Experimentally, Mg2TiO4 (Fd-3m) has a refractive index of 1.959 (cubic, at 589 nm). When normal spinel Mg2TiO4 in Fd-3m is calculated with PBEsol, the lowest Γ-point phonon frequency excluding acoustic modes (imaginary reported as negative) is 197.0 cm-1, the mean clamped-ion dielectric constant is 3.777, the directionally averaged long-wavelength refractive index is 1.943 and the birefringence Δn (ne − no) is 0.000.
When CdZnSnGeO6 in R3 (+1.8% shear strain between [0001] and [1-100]) is calculated with PBEsol, the conduction-band effective mass is 0.19 m₀.
We ran rev-vdW-DF2 on GaAlB2Sb4 in Pmm2 and found that its mean atomic volume is 24 Å³/atom.
We ran PET-OMat-S (machine-learned potential) on Cs4GaVAs4 in I222 and found that its formation enthalpy is -0.5 eV per atom.
When Ti6CN5 in P2/m is calculated with PET-MAD-S 1.6 (machine-learned potential) (remark: without LO-TO splitting), the highest phonon wavenumber at q = 0 (without LO–TO splitting) is 632 cm-1.
As measured, Ag3AsSe3 (R3c) has a volume of 23.06 Å³/atom (diffraction). We ran PET-OMat-S+D3(BJ) (machine-learned potential) on Ag3AsSe3 in R3c and found that its mean atomic volume is 22 Å³/atom.
When Ga2BAs3 in P3m1 (+1.2% biaxial strain in the (10-10) plane) is calculated with PBE, the mean atomic volume is 21 Å³/atom.
When MoWS4 (alloy, P63/mmc) is measured, the band gap is 1.4 eV (photoluminescence at ambient conditions). When MoWS4 in P-6m2 is calculated with LDA, the calculated band-gap energy is 0.8 eV.
We ran PBE on CaY in Pm-3m (-1% uniaxial strain along [110]) and found that its lowest Γ-point phonon frequency excluding acoustic modes (imaginary reported as negative) is 172.6 cm-1.
When RbLiNb2O6 in R3 is calculated with PBE, the mh* (harmonic average over directions) is 2.992 m₀.
When Sr2NbTiO6 in P4/mmm is calculated with SevenNet-l3i5 (machine-learned potential), the VRH shear modulus G is 81.06 GPa, the E_VRH is 208.6 GPa, the Poisson's ratio (Voigt–Reuss–Hill average) is 0.287, the polycrystalline longitudinal sound velocity is 7.184 km s⁻¹, the S-wave velocity of the polycrystalline material is 3.928 km s⁻¹ and the Debye temperature ΘD from the average sound velocity is 554.3 K.
We ran SevenNet-0 (machine-learned potential) on Li2TaSbO6 in R-3 and found that its C44 is 105.9 GPa, its Poisson's ratio (Voigt–Reuss–Hill average) is 0.232, its polycrystalline longitudinal sound velocity is 6.361 km s⁻¹, its S-wave velocity of the polycrystalline material is 3.757 km s⁻¹ and its Debye temperature ΘD from the average sound velocity is 560.0 K.
In the lab, NaBiS2 (alloy, Fm-3m) shows a band gap of 1.4 eV (nanostructure, optical absorption). When NaBiS2 in R-3m ((0001) in-plane biaxial strain of +1.6%, no out-of-plane cell relaxation) is calculated with PW91, the calculated minimum direct energy gap is 1.581 eV.
When HfZrC2 in R-3m (-1.2% uniaxial strain along [1-100]) is calculated with PBE, the mean atomic volume is 13 Å³/atom.
When perovskite TlMnF3 (+0.75% [001] uniaxial strain) is calculated with TPSS, the net magnetic moment μ is 0.0 μ_B/atom.
We ran LDA on LuAu2 in I4/mmm and found that its density of states within about 0.2 eV of the Fermi energy is 0.328 states/eV per atom.
In the lab, YTaO4 (C2/c) at ambient pressure shows a band gap of 5.0 eV (transmittance). When YTaO4 in Cmc21 (at 10 GPa) is calculated with HSE06@PBE, the calculated minimum direct energy gap is 5.547 eV.
We ran rev-vdW-DF2 on MoReS4 in P-6m2 and found that its mean atomic volume is 18 Å³/atom.
We ran PBEsol on CoPtSi4 in P4/mmm and found that its density of states within about 0.2 eV of the Fermi energy is 0.216 states/eV per atom.
When Pd6Ge2Si in P-62m (+3.6% biaxial strain in the (0001) plane) is calculated with PBE, the density of states within about 0.2 eV of the Fermi energy is 0.265 states/eV per atom and the half-trace of the in-plane stress tensor (compression negative) is 3.224 GPa.
When LiCuCl2 in R-3m (at 3 GPa) is calculated with r²SCAN, the volumetric strain is -5.434 %.
We ran MACE-MPA-0 (machine-learned potential) on Ni2AgCuIn2 in Amm2 and found that its mean atomic volume is 18 Å³/atom.
We ran PBE on ZrRuGe2Si2 in C2 (-3% uniaxial strain along [010], other dimensions held) and found that its elastic strain energy is 8.190 meV atom⁻¹ and its σ (uniaxial, tension positive) is -6.027 GPa.
We ran PBE on WMoO4 in P21/c and found that its mass per unit volume is 8.465 g/cm³, its average nearest-neighbor distance is 1.981 Å, its lattice parameter a is 5.456 Å, its cell parameter along the b axis is 4.973 Å, its c-axis lattice parameter is 5.671 Å and its conventional-cell β is 118.8 °.